1. hcp yttrium in #194: PBEsol V/N 31 A^3/atom; vs lab value: volume = 33.01 Å³/atom (diffraction)
2. tetragonal Cs₂FeBrF₆ in #139: HSE06 V/N 21 A^3/atom